First-principles data

KLaSn2O6 (I-42m), -2.25% biaxial strain in the (001) plane by PBEsol+D3 => computed band gap 1.7 eV
super-Cmcm InSb, uniaxial strain ε = +1.6% along [001] by DFT-PBEsol => computed band gap 0.0 eV [observed: unstrained InSb (sphalerite, F-43m): band gap = 0.17 eV (300 K, direct)]
tetragonal Ta2O5 (I4/mmm, No. 139) by DFT-PBE => computed band gap 1.7 eV [observed: Ta2O5 (Amm2): band gap = 4.0 eV (powder, diffuse reflectance)]
ZnAl2Se4 (Fd-3m) by DFT-PBEsol => computed band gap 1.3 eV [observed: ZnAl2Se4 (I-4): band gap = 3.52 eV (13 K, optical energy gap)]
Li2SiO3 (Cmc21) by HSE06@PBE => computed band gap 7.3 eV
ThIn4C4 (I4/m) by DFT-HSE06 => computed band gap 0.7 eV
tetragonal K2CdH2Br2 (P4/mmm, No. 123) by PBE+D3(BJ) => computed band gap 0.4 eV
orthorhombic TaNbMo2S8 (Imm2, No. 44), (010)-plane biaxial strain: +2% by GFN1-xTB (tight binding) => computed band gap 0.0 eV